Simulation summary

Crystal & Symmetry & System & Method & Remark & Result & measured \\
\hline
trigonal HfZrNbN$_3$ & P3m1 & - & optB86b-vdW & - & near-Fermi-level density of states (DOS, window half-width ≈ 0.4 eV) 0.354 states/eV per atom & - \\
trigonal TaWS$_4$ & P$\bar{3}$m1 & - & DFT-r2SCAN & - & near-Fermi-level density of states (DOS, window half-width ≈ 0.4 eV) 0.312 states/eV per atom & - \\
tetragonal V$_5$B$_2$Si & I4/mcm & [110] axis strained uniaxially by +3% & DFT-PBEsol & - & near-Fermi-level density of states (DOS, window half-width ≈ 0.4 eV) 0.496 states/eV per atom; strain energy 12.14 meV per atom; uniaxial stress σ (positive in tension) 11.67 GPa & - \\
rhombohedral Mn$_3$SnN & R$\bar{3}$m & ε$_{biax}$ = +2.4% in the (0001) plane, all other strains zero & optB88-vdW & - & near-Fermi-level density of states (DOS, window half-width ≈ 0.4 eV) 0.700 states/eV per atom; maximum site-projected spin moment 2.721 μB & unstrained Mn3SnN (Pm-3m): ordered moment = 2.5 μB (powder, for Mn, 250 K, neutron diffraction) \\
orthorhombic Ti$_4$CoAl$_7$ & Imm2 & (001) biaxial strain, ε = -3% & SCAN & - & near-Fermi-level density of states (DOS, window half-width ≈ 0.4 eV) 0.531 states/eV per atom & - \\
orthorhombic Li$_7$Ge$_2$ & Cmmm & in the unit cell of Li$_7$Sn$_2$ & DFT-PBE & - & near-Fermi-level density of states (DOS, window half-width ≈ 0.4 eV) 0.183 states/eV per atom; Hill-averaged shear modulus G$_H$ 15.05 GPa; Young's modulus (Voigt–Reuss–Hill average) 34.07 GPa; VRH Poisson's ratio 0.132; isotropic aggregate V$_P$ 4.197 km/s; polycrystalline shear wave velocity 2.732 km/s & - \\
Mn9PtNi2 & P4/mmm & - & DFT (LDA) & not the ground state; doubtful & near-Fermi-level density of states (DOS, window half-width ≈ 0.4 eV) 0.982 states/eV per atom; spin polarisation near the Fermi level -0.20 %; maximum site-projected spin moment 2.196 μB & - \\
orthorhombic TiNiSi & - & (001) biaxial strain, ε = +1% & DFT-PBEsol & - & near-Fermi-level density of states (DOS, window half-width ≈ 0.4 eV) 0.547 states/eV per atom; strain energy 2.703 meV per atom; average in-plane normal stress (+ tensile, − compressive) 3.330 GPa & - \\
Pd8GeSi3 & Pm & - & PW91 & - & near-Fermi-level density of states (DOS, window half-width ≈ 0.4 eV) 0.204 states/eV per atom & - \\
orthorhombic CoWP & Pnma & (001) biaxial strain, ε = -2.4% & DFT-PBE & - & near-Fermi-level density of states (DOS, window half-width ≈ 0.4 eV) 0.660 states/eV per atom; strain energy 21.62 meV per atom; average in-plane normal stress (+ tensile, − compressive) -11.97 GPa & - \\
cubic ThGa$_{12}$ & Fm$\bar{3}$m & - & AM05 & - & near-Fermi-level density of states (DOS, window half-width ≈ 0.4 eV) 0.374 states/eV per atom & - \\
tetragonal Sr$_3$Ru$_2$SnO$_9$ & P4/mmm & ε$_{biax}$ = +2% in the (110) plane, all other strains zero & DFT-PBE & doubtful & near-Fermi-level density of states (DOS, window half-width ≈ 0.4 eV) 0.318 states/eV per atom; strain energy 10.56 meV per atom & - \\